Simulation summary

Q: What does r²SCAN give for HoCuO2 [R-3m]?
A: The density is 7.20 g/cm³ and the energy above competing phases is 25 meV/atom.

Q: What does r²SCAN give for a (112)-oriented La$_4$BaSi$_3$ surface [I4/mcm, No. 140]?
A: The work function is 2.33 eV.

Q: What does r²SCAN give for the (011) surface of orthorhombic MnP [Pnma]?
A: The surface energy is 1.33 J/m2.

Task: estimate the r²SCAN result for a (010)-oriented PtRuFeGe surface [Pmn2$_1$, No. 31].
Answer: surface energy 1.17 J/m2

Q: What does r²SCAN give for Ir$_5$Co$_2$Ge [Amm2, No. 38]?
A: The volume is 13.6 Å³/atom.

Q: What does an estimate of Ce³⁺'s light (PBEsol ΔSCF and a learned potential's force constants) give for high-temperature YBO$_3$ [C2/c, No. 15]?
A: The estimated Stokes shift of Ce³⁺ is 0.13 eV and the estimated width of each of Ce³⁺'s two emission bands at 300 K is 149 meV.

Q: What does r²SCAN give for HfTaB4 [R3m]?
A: The net moment is 0.00 μB/atom.

Task: estimate the r²SCAN+rVV10 result for Al$_5$K$_3$Te$_8$ [C2, No. 5].
Answer: density 4.23 g/cm³ and cohesive energy 3.35 eV/atom